{"formula": "orthorhombic MgZn2Se2Te", "sg": "Imm2", "xc": "PET-OMat-S (machine-learned potential)", "directionally averaged lattice thermal conductivity κL at 300 K [W/(m·K)]": 8.203, "directionally averaged lattice thermal conductivity at 300 K without isotope scattering [W/(m·K)]": 8.524}
{"formula": "monoclinic GaAl3N4", "sg": "C2/m", "case": "ε_biax = -3% in the (001) plane", "xc": "DFT-PBEsol", "remark": "doubtful: two programs disagree under PBEsol", "directionally averaged lattice thermal conductivity κL at 300 K [W/(m·K)]": 31.22}
{"formula": "zinc-blende GaP", "sg": "F-43m", "measured": "thermal conductivity 110 W/(m K) (298 K, undoped)", "xc": "PET-OMAD-S (machine-learned potential)", "directionally averaged lattice thermal conductivity κL at 300 K [W/(m·K)]": 98.26, "directionally averaged lattice thermal conductivity at 300 K without isotope scattering [W/(m·K)]": 109.8}
{"formula": "KZnP", "sg": "P63/mmc", "xc": "PET-OMat-S (machine-learned potential)", "directionally averaged lattice thermal conductivity κL at 300 K [W/(m·K)]": 5.051, "lattice thermal conductivity κ⊥ (normal to c) at 300 K [W/(m·K)]": 6.532, "κL,c(300 K) [W/(m·K)]": 2.090, "directionally averaged lattice thermal conductivity at 300 K without isotope scattering [W/(m·K)]": 5.220}
{"formula": "orthorhombic Cu2ZnSnSe2S2", "sg": "Fmm2", "case": "(1,1) superlattice", "xc": "DFT-PBEsol", "directionally averaged lattice thermal conductivity κL at 300 K [W/(m·K)]": 8.803, "directionally averaged lattice thermal conductivity at 300 K without isotope scattering [W/(m·K)]": 8.948}
{"formula": "CaCdC2N4", "sg": "R-3m", "case": "2 + 2 superlattice", "xc": "DFT-r2SCAN", "directionally averaged lattice thermal conductivity κL at 300 K [W/(m·K)]": 5.206, "lattice thermal conductivity κ⊥ (normal to c) at 300 K [W/(m·K)]": 5.653, "κL,c(300 K) [W/(m·K)]": 4.311, "directionally averaged lattice thermal conductivity at 300 K without isotope scattering [W/(m·K)]": 5.235}
{"formula": "orthorhombic MgCdSSe", "sg": "Pmm2", "xc": "PET-OMAD-S (machine-learned potential)", "directionally averaged lattice thermal conductivity κL at 300 K [W/(m·K)]": 6.891, "directionally averaged lattice thermal conductivity at 300 K without isotope scattering [W/(m·K)]": 7.089}
{"formula": "tetragonal InGaAl2P4", "sg": "I-4", "xc": "PET-MAD-S 1.6 (machine-learned potential)", "directionally averaged lattice thermal conductivity κL at 300 K [W/(m·K)]": 26.25, "lattice thermal conductivity κ⊥ (normal to c) at 300 K [W/(m·K)]": 27.61, "κL,c(300 K) [W/(m·K)]": 23.54, "directionally averaged lattice thermal conductivity at 300 K without isotope scattering [W/(m·K)]": 26.52}
{"formula": "tetragonal CuHg2AlSe4", "sg": "I-4", "xc": "DFT-PBEsol", "remark": "doubtful", "directionally averaged lattice thermal conductivity κL at 300 K [W/(m·K)]": 1.256, "κL,c(300 K) [W/(m·K)]": 1.182, "directionally averaged lattice thermal conductivity at 300 K without isotope scattering [W/(m·K)]": 1.259}
{"formula": "In2Al3N5", "sg": "R-3m", "case": "at 7.5 GPa", "xc": "PET-OMat-S (machine-learned potential)", "directionally averaged lattice thermal conductivity κL at 300 K [W/(m·K)]": 12.12, "lattice thermal conductivity κ⊥ (normal to c) at 300 K [W/(m·K)]": 13.84, "κL,c(300 K) [W/(m·K)]": 8.667, "directionally averaged lattice thermal conductivity at 300 K without isotope scattering [W/(m·K)]": 12.13}
{"formula": "rocksalt GaN", "sg": "Fm-3m", "case": "+2% strain applied along the [001] axis", "measured": "unstrained GaN (P63mc): thermal conductivity 2 W/(cm K) (approximate); unstrained GaN (wurtzite, P63mc): thermal conductivity 225 W/(m K) (along c, low defect density, natural isotopes)", "xc": "DFT-r2SCAN", "remark": "doubtful: two programs disagree under PBEsol", "directionally averaged lattice thermal conductivity κL at 300 K [W/(m·K)]": 9.741, "κL,c(300 K) [W/(m·K)]": 9.182, "directionally averaged lattice thermal conductivity at 300 K without isotope scattering [W/(m·K)]": 9.788}
{"formula": "rhombohedral Ga3Al2Sb5", "sg": "R3m", "xc": "PET-OMat-S (machine-learned potential)", "directionally averaged lattice thermal conductivity κL at 300 K [W/(m·K)]": 25.55, "lattice thermal conductivity κ⊥ (normal to c) at 300 K [W/(m·K)]": 27.91, "κL,c(300 K) [W/(m·K)]": 20.85, "directionally averaged lattice thermal conductivity at 300 K without isotope scattering [W/(m·K)]": 25.95}
{"formula": "cubic Zr3SnO8", "sg": "P-43m", "xc": "PET-OMat-S+D3(BJ) (machine-learned potential)", "directionally averaged lattice thermal conductivity κL at 300 K [W/(m·K)]": 3.422, "directionally averaged lattice thermal conductivity at 300 K without isotope scattering [W/(m·K)]": 3.435}
{"formula": "rhombohedral BSF", "sg": "R3m", "xc": "rev-vdW-DF2", "remark": "doubtful: two programs disagree under rev-vdW-DF2", "directionally averaged lattice thermal conductivity κL at 300 K [W/(m·K)]": 22.28, "lattice thermal conductivity κ⊥ (normal to c) at 300 K [W/(m·K)]": 32.21}
{"formula": "2H-CuAlO2", "case": "at 12 GPa", "measured": "CuAlO2 (delafossite, R-3m) at ambient pressure: thermal conductivity 3.5 W/(m K) (298 K)", "xc": "PET-MAD-S 1.6 (machine-learned potential)", "directionally averaged lattice thermal conductivity κL at 300 K [W/(m·K)]": 84.72, "lattice thermal conductivity κ⊥ (normal to c) at 300 K [W/(m·K)]": 84.99, "κL,c(300 K) [W/(m·K)]": 84.19, "directionally averaged lattice thermal conductivity at 300 K without isotope scattering [W/(m·K)]": 86.66}
{"formula": "smithsonite (ZnCO3)", "sg": "R-3c", "case": "at 3 GPa", "measured": "ZnCO3 (R-3c): thermal conductivity 3.31 W/(m K) (polycrystal, 99% dense, 308 K, measured on a machined disk); ZnCO3 (R-3c) at ambient pressure: thermal conductivity 3.43 W/(m K) (polycrystal, 97% dense, 308 K, steady state)", "xc": "PET-MAD-S 1.6 (machine-learned potential)", "directionally averaged lattice thermal conductivity κL at 300 K [W/(m·K)]": 6.269, "lattice thermal conductivity κ⊥ (normal to c) at 300 K [W/(m·K)]": 6.028, "κL,c(300 K) [W/(m·K)]": 6.752, "directionally averaged lattice thermal conductivity at 300 K without isotope scattering [W/(m·K)]": 6.376}
{"formula": "B3 ZnO", "case": "under +2.25% shear between [001] and [110]", "measured": "unstrained ZnO (P63mc): thermal conductivity 60 W/(m K) (300 K)", "xc": "DFT-r2SCAN", "directionally averaged lattice thermal conductivity κL at 300 K [W/(m·K)]": 52.45, "directionally averaged lattice thermal conductivity at 300 K without isotope scattering [W/(m·K)]": 58.74}
{"formula": "zinc-blende BeS", "sg": "F-43m", "xc": "DFT-r2SCAN", "directionally averaged lattice thermal conductivity κL at 300 K [W/(m·K)]": 149.4, "directionally averaged lattice thermal conductivity at 300 K without isotope scattering [W/(m·K)]": 162.3}
{"formula": "orthorhombic GaAlAsSb", "sg": "Pmm2", "case": "at 1.5 GPa", "xc": "DFT-r2SCAN", "directionally averaged lattice thermal conductivity κL at 300 K [W/(m·K)]": 38.85, "directionally averaged lattice thermal conductivity at 300 K without isotope scattering [W/(m·K)]": 39.54}
{"formula": "tetragonal Zn2SeTe", "sg": "I-42d", "xc": "DFT-r2SCAN", "directionally averaged lattice thermal conductivity κL at 300 K [W/(m·K)]": 10.83, "lattice thermal conductivity κ⊥ (normal to c) at 300 K [W/(m·K)]": 10.85, "κL,c(300 K) [W/(m·K)]": 10.79, "directionally averaged lattice thermal conductivity at 300 K without isotope scattering [W/(m·K)]": 11.28}
{"formula": "orthorhombic In3GaAs2P2", "sg": "Pmm2", "xc": "PET-OMAD-S (machine-learned potential)", "directionally averaged lattice thermal conductivity κL at 300 K [W/(m·K)]": 18.41, "directionally averaged lattice thermal conductivity at 300 K without isotope scattering [W/(m·K)]": 18.47}
{"formula": "tetragonal Ca4S3Se", "sg": "P4/mmm", "xc": "PET-OMat-S (machine-learned potential)", "directionally averaged lattice thermal conductivity κL at 300 K [W/(m·K)]": 10.64, "lattice thermal conductivity κ⊥ (normal to c) at 300 K [W/(m·K)]": 11.89, "κL,c(300 K) [W/(m·K)]": 8.135, "directionally averaged lattice thermal conductivity at 300 K without isotope scattering [W/(m·K)]": 11.10}
{"formula": "orthorhombic Mg3ZnO4", "sg": "Pmm2", "case": "ε_biax = +1.5% in the (001) plane", "xc": "DFT-r2SCAN", "directionally averaged lattice thermal conductivity κL at 300 K [W/(m·K)]": 23.73, "directionally averaged lattice thermal conductivity at 300 K without isotope scattering [W/(m·K)]": 24.52}
{"formula": "B3 BeSe", "xc": "DFT-PBEsol", "directionally averaged lattice thermal conductivity κL at 300 K [W/(m·K)]": 110.6, "directionally averaged lattice thermal conductivity at 300 K without isotope scattering [W/(m·K)]": 272.0}